Simulation summary

Calculations on Hg1 Mn3 S2 Te2 (P3m1) with DFT-HSE06 (remark: not the ground state) yield a maximum local spin moment of 4.623 μB.

In the lab, unstrained LiO (P63/mmc) shows an optical gap of 3.0 eV (powder, 295 K, UV/Vis diffuse reflectance). With DD-RSH-CAM, we obtain for Föppl-structure dilithium peroxide (biaxial ε∥ = +0.8%, (0001) plane) a theoretical direct band gap of 7.024 eV.

Calculations on B2 Ga1 (P6/mmm) with DFT (LDA) yield a density of electronic states g(E) within roughly 0.4 eV on either side of the Fermi level of 0.158 states/eV per atom and a highest Γ-point phonon frequency of the simulation cell of 903.3 cm⁻¹.

When unstrained La4 O4 Se3 (Amm2) is measured, the band gap is 1.89 eV (diffuse reflectance). Calculations on La4 O4 Se3 (Amm2) (biaxial ε∥ = -0.8%, (010) plane) with DFT-HSE06 yield a theoretical E_gap of 1.98 eV.

With AM05, we obtain for Fe1 Hf4 Ni1 (P4/mmm) a heat of formation of -0.23 eV/atom.

With DFT-r2SCAN, we obtain for Al6 Y2 Zn1 (C2/m) a mean distance d_avg of the 17 nearest atoms from the Y site of 3.324 Å.

With DFT (LDA), we obtain for Ca3Mg2Cu2P4 (P-3m1) a heat of formation of -0.96 eV/atom.

With DFT-PBEsol, we obtain for Cd6ZnSe3Te4 (R3m) a lowest zone-center optical phonon frequency (negative if imaginary) of 16.92 cm⁻¹.